| Crystal | Space group | System | Functional | Remark | Result | expt. |
|---|---|---|---|---|---|---|
| Nb$_4$GeB$_4$ | #71 | - | r2SCAN | - | V/N 11.8 Å3/atom | - |
| Pt$_7$Ru$_8$FeVSc$_{15}$ | #160 | - | r2SCAN | - | theoretical electronic band gap 0.00 eV | - |
| Ti$_{22}$N$_{29}$ | #12 | - | r2SCAN | - | V/N 10.3 Å3/atom | - |
| In$_3$Sc$_5$Mg$_4$S$_{16}$ | #166 | - | r2SCAN+rVV10 | - | theoretical electronic band gap 2.17 eV | - |
| Be$_3$ZnO$_4$ | #121 | - | DD-r2SCANH with spin-orbit coupling | - | theoretical electronic band gap 8.08 eV | - |
| WTaTe$_2$S$_2$ | #166 | (0001) facet | optB86b-vdW | - | work function Φ 6.13 eV | - |
| Ni$_{14}$Y$_{21}$RbSi$_{14}$Cl$_{14}$ | #147 | - | r2SCAN+rVV10 | - | G 14 GPa; Young's modulus E 36 GPa | - |
| InYS$_2$ | #194 | - | r2SCAN+rVV10 | - | enthalpy of formation -1.63 eV atom⁻¹ | - |
| KPb14MoS16 | I4/mmm | (110) surface | r2SCAN+rVV10 | - | E$_{surf}$ 0.40 J m⁻² | - |
| AlZn$_2$CuSi$_2$O$_8$ | #146 | - | HSE06 | - | magnetic moment 0.00 μB/atom | - |
| Ga$_2$Cu$_2$Li$_4$Cs$_4$Se$_5$S$_3$ | #3 | (11$\bar{1}$) facet | r2SCAN | may be polar | E$_{surf}$ 0.32 J m⁻² | - |
| Cu$_3$K$_3$P$_2$ | #166 | - | r2SCAN | - | V/N 23.1 Å3/atom | volume = 23.53 Å³/atom (diffraction) |
| V5O12 | P-1 | - | r2SCAN+U | - | V/N 12.2 Å3/atom | - |
| Tl$_2$WO$_4$ (thallium tungstate) | #5 | - | r2SCAN | - | ion-clamped dielectric constant 4.05; lowest Γ-point optical vibrational wavenumber 19 cm⁻¹; max. Gamma-point phonon frequency (incl. LO/TO splitting) 933 cm⁻¹ | - |
| VLi$_2$F$_6$ | #148 | - | HSE06 | - | theoretical direct gap E$_g$^dir 2.79 eV | - |
| Y$_3$CsTe$_4$ | #166 | - | PBEsol | - | enthalpy of formation -1.39 eV atom⁻¹ | - |
| AlMgGdO$_4$ | #62 | - | r2SCAN | - | enthalpy of formation -3.29 eV atom⁻¹ | - |
| As$_4$S$_{29}$ | #1 | P substitutional on S | the study of a defect (r2SCAN+rVV10, against HSE06's band edges) | - | defect formation enthalpy at mid-gap E$_F$ under the growth conditions most favourable to the defect 1.79 eV | - |
| CaLa2ZrO6 | P21 | (010) surface | r2SCAN | - | E$_{surf}$ 1.10 J m⁻² | - |
| Li$_2$Cs$_3$GeAsP$_2$ | #21 | - | G0W0 from r2SCAN | - | theoretical G₀W₀ quasiparticle band gap 1.48 eV | - |
| La2MgGeO6 | R-3 | - | r2SCAN+U | - | magnetic moment 0.00 μB/atom | - |
| La3Pt4 | R-3 | no spin | r2SCAN | - | ρ$_{calc}$ 12.19 g cm⁻³; cohesion energy 6.16 eV atom⁻¹; D(E$_F$) 0.46 per eV per atom | - |
| ZrU$_2$O$_4$Cl$_8$ | #2 | - | r2SCAN | - | V/N 26.1 Å3/atom | - |
| Gd4Cu2O | I4/mmm | (105) surface | r2SCAN | - | E$_{surf}$ 1.05 J m⁻² | - |
| Li$_2$IrO$_3$ (lithium iridate) | #11 | - | r2SCAN | - | magnetic moment 0.00 μB/atom | - |
| PbTlHf$_{12}$Ge$_4$C$_6$ | #143 | - | r2SCAN | - | enthalpy of formation -0.79 eV atom⁻¹ | - |
| orthorhombic lanthanum indate | #62 | ion: O, by: vacancy, directions: 3 | r2SCAN (on a learned potential's structures, which DFT didn't relax again where its forces were small, with any size correction from that potential's own relaxations) | here with no correction for the supercell's size | 3D O vacancy migration barrier 0.55 eV | - |
| LiB$_{18}$N$_{18}$ | #164 | nonmagnetic calculation | r2SCAN+D4 | - | enthalpy of formation -1.34 eV atom⁻¹ | - |
| LiNi4CrO6 | C2/m | (131) surface | RPBE | - | RPBE ΔE$_{ads}$(*H) 0.25 eV | - |
| NbHf$_2$C$_3$ | #164 | - | r2SCAN | - | enthalpy of formation -0.95 eV atom⁻¹ | - |
| Sm₃AlO₆ | Cmc2₁ | - | r2SCAN+rVV10 | - | enthalpy of formation -3.71 eV atom⁻¹ | - |
| half-Heusler FeTiSb | - | - | r2SCAN | - | K$_0$ 102 GPa | - |